Crystal; Space group; Case; Theory; Remark; Result; experiment
In2Ga2S5Se; C2; -; DFT-r2SCAN; -; "lattice constant a 11.19 Å; lattice constant b 6.436 Å; lattice constant c 6.921 Å; density 4.859 g/cm³; mean distance to the nearest neighbour 2.484 Å; β of the conventional cell 123.4 °"; -
α-CF4; C2/c; at 1 GPa; HSE06+D3; doubtful: two programs disagree under rVV10; "lattice constant a 8.295 Å; lattice constant b 4.150 Å; lattice constant c 8.068 Å; change in volume -9.546 %"; CF4 (C2/c): a = 8.435, b = 4.32, c = 8.48 Å (diffraction, on the paper's own axes)
TaHfScO6; P-31c; -1.5% biaxial strain in the (0001) plane; DFT-HSE06; -; "lattice constant a 5.179 Å; lattice constant c 9.214 Å; density 7.766 g/cm³; mean distance to the nearest neighbour 2.006 Å; shortest distance from Ta to its first shell of neighbours 1.978 Å; longest distance from Ta to its first shell of neighbours 1.978 Å"; -
Al2Au2S3Te; C2; -; DFT-HSE06; doubtful: two programs disagree under PBEsol; "lattice constant a 12.12 Å; mean distance from the Au site to its 4 nearest neighbours 2.658 Å"; -
HgCuAgGeSe4; Ama2; -; DFT-r2SCAN; -; "lattice constant a 8.645 Å; lattice constant b 8.260 Å; lattice constant c 11.27 Å; density 6.278 g/cm³; mean distance to the nearest neighbour 2.445 Å"; -
C2H8MgN2O4Te2; P2_1/c; at 8 GPa; r²SCAN+rVV10; -; "lattice constant a 7.308 Å; lattice constant b 9.386 Å; lattice constant c 5.964 Å; density 3.353 g/cm³; mean distance to the nearest neighbour 1.179 Å"; -
Hf2N; I4_1/amd; +2.4% uniaxial strain along [110]; DFT-r2SCAN; -; "lattice constant a 4.477 Å; lattice constant c 9.324 Å; density 13.20 g/cm³; mean distance to the nearest neighbour 2.202 Å; shortest distance from Hf to its first shell of neighbours 2.202 Å; longest distance from Hf to its first shell of neighbours 2.242 Å"; -
Ag2O3; Fdd2; -2% biaxial strain in the (100) plane; DFT-r2SCAN; -; "lattice constant a 10.67 Å; lattice constant b 12.66 Å; lattice constant c 3.607 Å; density 7.189 g/cm³; mean distance to the nearest neighbour 1.980 Å; shortest distance from Ag to its first shell of neighbours 1.962 Å"; "Ag2O3 (Fdd2): a = 10.49, b = 12.869, c = 3.664 Å (diffraction, on the paper's own axes); unstrained Ag2O3 (Fdd2): density = 7.084 g/cm³"
GaCoNi2O6; R3; -; DFT-r2SCAN; -; "lattice constant a 4.866 Å; lattice constant c 13.23 Å; density 6.279 g/cm³; mean distance to the nearest neighbour 1.902 Å; shortest distance from Ni to its first shell of neighbours 1.887 Å; longest distance from Ni to its first shell of neighbours 2.065 Å"; -
Al4AgMgBa2; C2/m; +0.8% uniaxial strain along [010]; DFT-r2SCAN; -; "lattice constant a 12.78 Å; lattice constant b 4.574 Å; lattice constant c 8.039 Å; density 3.733 g/cm³; mean distance to the nearest neighbour 2.914 Å; mean transverse strain -0.230 %"; -
Pb3SnS4; Pmm2; -; rev-vdW-DF2; -; "lattice constant a 4.185 Å; lattice constant b 8.370 Å; lattice constant c 5.964 Å; density 6.903 g/cm³; mean distance to the nearest neighbour 2.883 Å; shortest distance from Sn to its first shell of neighbours 2.727 Å"; -
Ga3B3As4Sb2; P3m1; -; DFT-r2SCAN; -; "lattice constant a 3.808 Å; lattice constant c 18.97 Å; density 5.470 g/cm³; mean distance to the nearest neighbour 2.286 Å"; -
B3Al5As3Sb5; R3m; -; DFT-r2SCAN; -; "lattice constant a 3.994 Å; lattice constant c 79.69 Å; density 4.528 g/cm³; mean distance to the nearest neighbour 2.376 Å"; -
2H-NbS2; -; +2.25% biaxial strain in the (0001) plane; r²SCAN+D3(BJ); -; "lattice constant a 3.406 Å; lattice constant c 11.80 Å; density 4.400 g/cm³; mean distance to the nearest neighbour 2.489 Å; shortest distance from S to its first shell of neighbours 2.489 Å; longest distance from S to its first shell of neighbours 2.489 Å"; "unstrained NbS2 (2H, P63/mmc): a = 3.31, c = 11.89 Å (diffraction); unstrained NbS2 (hexagonal, P63/mmc): density = 4.41 g/cm³"
C4H12Si; Pnma; -; r²SCAN+D3(BJ); -; "lattice constant a 12.74 Å; lattice constant b 7.962 Å; lattice constant c 6.158 Å; density 0.938 g/cm³; mean distance to the nearest neighbour 1.137 Å"; a = 13.131, b = 8.198, c = 6.329 Å (single crystal, 100 K, single-crystal X-ray diffraction, on the paper's own axes)
Mg4Ca4Si3Ge; I4mm; +1.5% biaxial strain in the (001) plane; DFT-HSE06; -; "lattice constant a 6.296 Å; lattice constant c 14.48 Å; density 2.398 g/cm³; mean distance to the nearest neighbour 2.876 Å; shortest distance from Mg to its first shell of neighbours 2.771 Å; longest distance from Mg to its first shell of neighbours 3.352 Å"; -
GaNa4I5; C2/m; -; DFT-HSE06; -; "lattice constant a 15.31 Å; lattice constant b 4.607 Å; lattice constant c 11.31 Å; density 3.808 g/cm³; mean distance to the nearest neighbour 3.249 Å; β of the conventional cell 119.5 °"; -
Hg3STe2; C2; C2 order with 38% unlike pairs; DFT-HSE06; -; "lattice constant a 7.818 Å; lattice constant b 4.847 Å; lattice constant c 10.16 Å; density 7.690 g/cm³; mean distance to the nearest neighbour 2.531 Å"; -
C20H28Br2O4; P2_1/c; at 4 GPa; HSE06+D3; -; "lattice constant a 6.497 Å; lattice constant b 12.73 Å; lattice constant c 10.96 Å; density 1.921 g/cm³; mean distance to the nearest neighbour 1.187 Å; shortest distance from Br to its first shell of neighbours 1.857 Å"; -
Mg4S2SeTe; P3m1; -1% biaxial strain in the (0001) plane; DFT-PBEsol; -; "lattice constant a 4.164 Å; lattice constant c 13.64 Å; density 2.984 g/cm³; mean distance to the nearest neighbour 2.510 Å; shortest distance from Mg to its first shell of neighbours 2.441 Å; longest distance from Mg to its first shell of neighbours 2.791 Å"; -
PtSn2NbTe7Se; Pm; -0.75% uniaxial strain along [001]; DFT-PBEsol; -; "lattice constant a 5.770 Å; lattice constant b 8.027 Å; lattice constant c 7.226 Å; density 7.431 g/cm³; mean distance to the nearest neighbour 2.697 Å; shortest distance from Sn to its first shell of neighbours 2.760 Å"; -
Rh2CuNiAl2; Fmm2; -; DFT-r2SCAN; -; "lattice constant a 5.486 Å; lattice constant b 8.601 Å; lattice constant c 7.786 Å; density 6.907 g/cm³; mean distance to the nearest neighbour 2.454 Å"; -
GaIn2PtZr4; I4/mmm; -; DFT-r2SCAN; -; "lattice constant a 4.380 Å; lattice constant c 33.65 Å; density 8.840 g/cm³; mean distance to the nearest neighbour 2.995 Å"; -
Al4Ga3Ba2Ge; P-4m2; -; DFT-r2SCAN; -; "lattice constant a 4.597 Å; lattice constant c 10.77 Å; density 4.848 g/cm³; mean distance to the nearest neighbour 2.829 Å; shortest distance from Ga to its first shell of neighbours 2.642 Å; longest distance from Ga to its first shell of neighbours 2.696 Å"; -